DFT results

We ran r2SCAN+rVV10 on cubic Zr3N4 and found that its atomic volume is 11.0 Å³/atom. In experiments on it, the volume is 10.94 Å³/atom (diffraction).
We ran DFT (r2SCAN) on hexagonal Zr2TiB6 [P6/mmm] and found that its 300 K resistivity of 8-nm-wide square nanowires from r2SCAN, corrected for spin-orbit interaction where applicable is 26.9 μΩ·cm, its Drude relaxation time at 300 K (r2SCAN, with any spin-orbit correction) is 46.6 fs, its electrical resistivity due to phonon scattering at 77 K in the Ziman approximation, using r2SCAN with any correction for spin-orbit interaction is 0.26 μΩ·cm, its unscreened free-carrier plasma energy (r2SCAN meta-GGA, any SOC correction included) is 4.04 eV, its (1/ρ)(dρ/dT) of the phonon-limited resistivity at 300 K in r2SCAN with any SOC correction is 0.533 % per K and its maximum-to-minimum directional resistivity ratio from r2SCAN with any spin-orbit coupling correction is 1.44.
We ran DFT (r2SCAN) on Pr4W8Si8C3 [P4/mmm] and found that its heat of formation is -0.38 eV atom⁻¹.
When hexagonal ZrCoGe [P-62m] is calculated with DFT (r2SCAN), the largest atomic magnetic moment is 1.40 Bohr magnetons, the saturation magnetisation μ_0M_s is 0.00 T, the magnitude of the spin polarisation of the Fermi-level density of states is 0.00 % and the min(E_non-FM) − EFM is -41 meV per magnetic atom.
When monoclinic Cr2F5 [C2/c] is calculated with r2SCAN+U, the theoretical direct band gap is 1.21 eV.
When cubic LiCu2 [Fd-3m] (spin-orbit: if heavy) is calculated with isotropic Eliashberg theory in r2SCAN, the isotropic Eliashberg Tc is 0.0 K.
We ran Meep, on r2SCAN+U with the gap of HSE06 on zircon-type ScVO4 [I41/amd] and found that its ER of the wire-grid polarizer (WGP) at 193 nm is 35.6 dB and its TM transmittance of the wire-grid polarizer at 193 nm is 24 %.
We ran r2SCAN+rVV10 on cubic SrThAsP [F-43m] and found that its magnetic moment per atom is 0.00 μ_B/atom.
We ran DD-r2SCANH with spin-orbit coupling on cubic As4S6 [Fd-3m] and found that its theoretical bandgap energy is 3.95 eV. Measurements on As4S6 (amorphous) find an optical gap of 2.41 eV (295 K, Tauc plot).
When La5BiTe4 [I4/mmm] is calculated with the Boltzmann equation for a metal (on r2SCAN's electron-phonon coupling, with PBEsol's spin-orbit correction), the r2SCAN electron mean free path at 300 K, including any spin-orbit correction is 5.9 nm, the intrinsic (phonon-limited) resistivity ρe-ph at T = 300 K (r²SCAN plus SOC correction, if any) is 32.39 μΩ·cm, the 300 K resistivity of 8-nm-wide square nanowires from r2SCAN, corrected for spin-orbit interaction where applicable is 48.0 μΩ·cm, the Drude relaxation time at 300 K (r2SCAN, with any spin-orbit correction) is 8.9 fs, the maximum-to-minimum directional resistivity ratio is 1.19 and the smallest principal value of the phonon-limited resistivity tensor at 300 K is 30.69 μΩ·cm.
We ran r2SCAN+rVV10 on tetragonal HgCd2BeTe4 [P-4m2] and found that its bulk modulus B0 is 46 GPa.
We ran Boltzmann equation in r2SCAN+rVV10 on Ge6W8Mo3As6Te5Se2S15 [P3] (temperature: 300) and found that its mean phonon thermal conductivity κph at 300 K calculated using r2SCAN with van der Waals corrections is 32.1 W m⁻¹ K⁻¹, its mean relative spectral width of the phonon modes at 300 K from Boltzmann transport theory at the r²SCAN level is 0.32 % and its relative coherence contribution to the lattice thermal conductivity at 300 K (BTE, r2SCAN) is 2.00 %.
We ran r2SCAN+rVV10 on V2MoO8 [Cmm2] (no spin) and found that its atomic volume is 11.1 Å³/atom.
When Ba15SrBi8Al8O48 [F-43m] is calculated with r2SCANh, the atomic volume is 13.2 Å³/atom.
When LiAlGe2Si5As2 [C2/m] is calculated with Boltzmann equation in the hybrid HSE06, the wave-like tunneling fraction of κL at 300 K from the Boltzmann transport equation with HSE06 is 1.79 %, the κ_lat anisotropy (most conductive over least conductive direction) at T = 300 K in HSE06 is 5.9, the HSE06 lattice thermal conductivity along the least conductive direction at 300 K is 3.29 W m⁻¹ K⁻¹, the mean phonon Γ/ω (HSE06, 300 K) is 1.0 % and the HSE06-BTE ⟨κl⟩ at 300 K is 13.79 W m⁻¹ K⁻¹.
When triclinic Pb5Bi4Sn2Te13 [P-1] (temperature: 600, bands: hse06, carriers: electrons, doping: 19) is calculated with AMSET without the carriers' screening of phonons (r2SCAN's bands fitted to HSE06's, with spin-orbit coupling), the relative contribution of polar optical phonons to electron scattering in the pure crystal at 600 K is 92 %, the inverse electron lifetime due to polar phonons in the impurity-free crystal at 600 K is 94.6 per ps and the thermoelectric power from AMSET for 10¹⁹ electrons/cm³ at 600 K is -275 μV K⁻¹.
We ran DFT (r2SCAN) on tetragonal W2AlSi3 [P4mm] and found that its bulk modulus B0 is 217 GPa.
When rhombohedral Si17C18 [R3] is calculated with DFT (r2SCAN), the mass density is 3.23 g/cc, the energy relative to the most stable decomposition products is 46 meV/atom and the atomisation energy per atom is 6.43 eV atom⁻¹.
We ran DD-r2SCANH with spin-orbit coupling on rhombohedral LuHfHO3 [R3m] and found that its theoretical bandgap energy is 6.05 eV.
We ran HSE06, on the structure from r2SCAN on tetragonal LiLuF4 [I4_1/amd] and found that its HSE06 electronic dielectric constant is 2.09.
When AcPb3 [Pm-3m] (spin-orbit: if heavy) is calculated with Eliashberg theory (on r2SCAN's linear response, with PBEsol's spin-orbit correction), the isotropic Eliashberg Tc is 7.0 K, the r2SCAN superconducting critical temperature from the anisotropic Eliashberg equations with any spin–orbit coupling (SOC) correction applied is 7.1 K, the dimensionless e-ph coupling constant is 1.49, the Allen-Dynes logarithmic average frequency ωln (r2SCAN, any SOC correction included) is 5.5 meV, the Sommerfeld constant from r2SCAN with any spin-orbit coupling correction included is 21.82 mJ/(mol K²) and the r2SCAN London penetration depth λL in the clean limit, including any SOC correction is 64 nm.
When Rb2BrCl5 [Pmn21] is calculated with r2SCAN+rVV10, the magnetic moment per atom is 0.00 μ_B/atom.
When the (110) surface of ScMnRh2 [P4/mmm] is calculated with DFT (r2SCAN), the surface energy per unit area is 1.85 J m⁻².
When Ba2Ge [Pnma] is calculated with DFT (r2SCAN), the BTE-calculated LTC along the a axis at 300 K using r2SCAN is 0.80 W m⁻¹ K⁻¹, the lattice thermal conductivity along the b axis at 300 K (BTE, r2SCAN) is 0.84 W m⁻¹ K⁻¹, the κL,c(300 K) from DFT (r2SCAN) + phonon BTE is 0.83 W m⁻¹ K⁻¹, the phonon MFP at 50% of cumulative κL at 300 K from the Boltzmann transport equation with r2SCAN is 12.9 nm, the average lattice thermal conductivity κL at 300 K without isotope scattering (Boltzmann transport equation, r2SCAN) is 0.82 W m⁻¹ K⁻¹ and the four-phonon contribution to the total scattering rate of heat-carrying phonons at 300 K (BTE, r2SCAN) is 9.8 %.